Simulation summary

Task: estimate the DFT (r2SCAN) result for Hg2Cd2MgSe5 [Imm2].
Answer: average volume per atom 28.6 Å3/atom

Q: What does DFT (r2SCAN) give for BiSnInAu3 [R3]?
A: The average volume per atom is 23.4 Å3/atom.

Q: What does DFT-PBEsol give for ScAgSe2 [P2/m]?
A: The average volume per atom is 22.8 Å3/atom.

Q: What does SevenNet-l3i5 (machine-learned potential) give for Al3InP3As [Pmm2] ((001)-plane biaxial strain: +0.75%)?
A: The average volume per atom is 23.0 Å3/atom.

Q: What does SOGGA11 give for PbInFe2 [Imm2]?
A: The average volume per atom is 19.6 Å3/atom.

Q: What does SCAN+rVV10 give for GaCu2Zr [Fm-3m] ([111] axis strained uniaxially by -0.75%)?
A: The average volume per atom is 14.5 Å3/atom.

Task: estimate the DFT (r2SCAN) result for Pb2SeTe [R-3m].
Answer: average volume per atom 32.1 Å3/atom

Task: estimate the DFT (r2SCAN) result for TaAg2AsO6 [P-1].
Answer: average volume per atom 14.4 Å3/atom

Task: estimate the hybrid DFT (HSE06) result for AgNi3N [Pm-3m] ((001)-plane biaxial strain: +1.5%).
Answer: average volume per atom 11.5 Å3/atom

Q: What does DFT-PBEsol give for Bi2SiO5 [Cmc21] ((100)-plane biaxial strain: -1%)?
A: The average volume per atom is 13.7 Å3/atom.

Task: estimate the TM result for Au3Pd [Fmmm].
Answer: average volume per atom 16.4 Å3/atom

Task: estimate the PET-MAD-S 1.6 (machine-learned potential) result for TiLiNaF6 [P312].
Answer: average volume per atom 11.4 Å3/atom

Q: What does DFT-PBEsol give for Ag3CuCl4 [I-42m] (+2.4% biaxial strain in the (100) plane)?
A: The average volume per atom is 23.5 Å3/atom.

Task: estimate the rVV10 result for AuAsTe [Cm].
Answer: average volume per atom 26.1 Å3/atom

As measured, unstrained Pd (Fm-3m) has a volume of 14.71 Å³/atom (diffraction).
Q: What does DFT (LDA) give for Pd [Fm-3m] ((111)-plane biaxial strain: -0.75%)?
A: The average volume per atom is 14.0 Å3/atom.

Task: estimate the r2SCAN+D3(BJ)-ATM result for Y2AlN3 [Immm].
Answer: average volume per atom 12.6 Å3/atom